crystal; space group; case; method; remark; result; observed
Ti-Mo-Ru compound TiMoRu₂; P4/mmm, #123; +1.6% biaxial strain in the (100) plane, other dimensions held; PET-MAD-S 1.6 (machine-learned potential); -; "energy relative to the unstrained cell 10.77 meV/atom; mean in-plane stress, positive in tension 7.331 GPa"; -
Co-Pd-Ni compound Co₂PdNi₉; P4/mmm, #123; -; SCAN+rVV10; doubtful: it includes the strain energy of another functional's geometry; formation energy 0.00 eV per atom; -
Sr3In2Ge4; C2/m; -; r2SCAN meta-GGA; -; formation energy -0.55 eV per atom; -
Cd₃Zn₃S₂Se₄; Cm, #8; -; r2SCAN meta-GGA; -; formation energy -0.81 eV per atom; -
calcium tungsten manganese phosphide (CaWMnP₂); I4̄m2, #119; -; optB86b-vdW; doubtful: it includes the strain energy of another functional's geometry; formation energy -0.58 eV per atom; -
ZnAlNSe; R3m, #160; -; DFT (PBEsol); without LO-TO splitting; highest zone-center phonon 522 cm⁻¹; -
Ti-W-Mn compound TiW₂Mn; P4/nmm, #129; +2.4% biaxial strain in the (001) plane; DFT-LDA; -; density of states within about 0.2 eV of the Fermi level 0.595 states/eV per atom; -
In₄GaAs₃Bi₂; Imm2, #44; -; r2SCAN meta-GGA; -; formation energy -0.04 eV per atom; -
InS; Pnnm; -3% uniaxial strain along [100]; HSE06 hybrid DFT; -; "computed smallest direct gap 2.616 eV; hole mass (harmonic mean over directions) 0.564 m_e; energy relative to the unstrained cell 0.960 meV/atom; uniaxial stress, positive in tension -0.338 GPa"; unstrained InS (orthorhombic, Pnnm): smallest direct gap = 2.58 eV (single crystal, 10 K, optical absorption)
MgV₂P₂O₁₀; C2/m, #12; -; PBEsol+SOC; -; magnetic moment 0.13 μB per atom; -
AgZn5Ga4; R-3m; -; DFT (PBEsol); -; "density of states within about 0.2 eV of the Fermi level 0.281 states/eV per atom; shear modulus (Hill average) 29.41 GPa; Young's modulus (Hill average) 78.34 GPa; elastic constant C11 95.69 GPa; elastic constant C12 59.53 GPa; elastic constant C13 62.35 GPa"; -
Rb2CdTiO4; I-4; -; DFT (PBEsol); -; "lowest optical phonon at the zone centre (negative if imaginary) 57.89 cm⁻¹; mean electronic relative permittivity 3.437; long-wavelength refractive index (mean over directions) 1.854; birefringence (extraordinary less ordinary index) -0.045"; -
GeGa2S4; C2/m; -; PET-MAD-S 1.6 (machine-learned potential); -; formation energy -0.53 eV per atom; -
Nb3Cr; C2/m; -; DFT (PBEsol); -; volume 16.0 Å³ per atom; -
D022-Mn3Ga; I4/mmm; -; DFT (PBEsol); not the ground state; bulk modulus 197 GPa; -
indium aluminum selenide (In₂AlSe₄); I4̄, #82; -1.5% biaxial strain in the (001) plane; PET-OMat-S (machine-learned potential); -; volume 30.3 Å³ per atom; -